DFT results

formula & symmetry & case & method & remark & result & measured \\
\hline
In3BiSb4O12 & P1 & - & r2SCAN & - & hole mass (harmonic mean over directions) 1.598 m_e; highest zone-centre vibration of the computed cell 712.4 cm⁻¹ & - \\
hexagonal delafossite ScCuO$_{2}$ & - & - & PET-OMat-S+D3(BJ) (machine-learned potential) & - & volume 13 Å³ per atom & volume 12.78 Å³/atom (11 K, diffraction) \\
rhombohedral magnesium beryllium zinc sulfide MgBe$_{2}$Zn$_{2}$S$_{5}$ & R3m & - & r2SCAN & - & hole mass (harmonic mean over directions) 0.565 m_e & - \\
B20 CoSi & P2$_{1}$3 & under uniaxial strain of +3% in the [111] direction, other dimensions fixed & HSE06 & - & calculated band gap 0.0 eV & - \\
GaAl3AsSb3 & R3m & +3% uniaxial strain along [1-100], other dimensions held & TASK & - & calculated smallest direct gap 1.018 eV & - \\
monoclinic magnesium cadmium tin telluride Mg$_{2}$CdSnTe$_{4}$ & P2/m & - & WC & doubtful: it includes the strain energy of another functional's geometry & formation energy -0.5 eV per atom & - \\
rhombohedral PbAs$_{2}$S$_{4}$ & R$\bar{3}$m & - & HLE17 & - & electron effective mass 0.27 electron masses & - \\
hexagonal Pt$_{3}$Cd intermetallic & P$\bar{6}$m2 & - & r2SCAN & - & resistivity from phonons at 300 K (in the basal plane) 14.72 μΩ cm; resistivity from phonons at 300 K (along c) 24.73 μΩ cm; electron-phonon coupling constant λ 0.589; electrons' mean free path at 300 K 5.353 nm & - \\
monoclinic lithium silver oxide LiAgO$_{2}$ & C2/c & - & HSE06 & - & volume 12 Å³ per atom & - \\
PtCl₃I & No. 12 & - & PET-MAD-S 1.6+D3(BJ) (machine-learned potential) & doubtful & formation energy -0.6 eV per atom & - \\
rhombohedral Pd$_{3}$CuNi$_{2}$In$_{6}$ intermetallic & R$\bar{3}$ & - & OFR2 & - & volume 19 Å³ per atom & - \\
SrAuNiZn & R3m & - & PBEsol & - & resistivity times mean free path, ρλ (mean over directions) 13.51 10⁻¹⁶ Ω m²; resistivity times mean free path, ρλ (in the basal plane) 10.53 10⁻¹⁶ Ω m²; resistivity times mean free path, ρλ (along c) 31.17 10⁻¹⁶ Ω m²; Poisson's ratio (Hill average) 0.363; longitudinal speed of sound in a polycrystal 3.340 km/s; transverse speed of sound in a polycrystal 1.550 km/s & - \\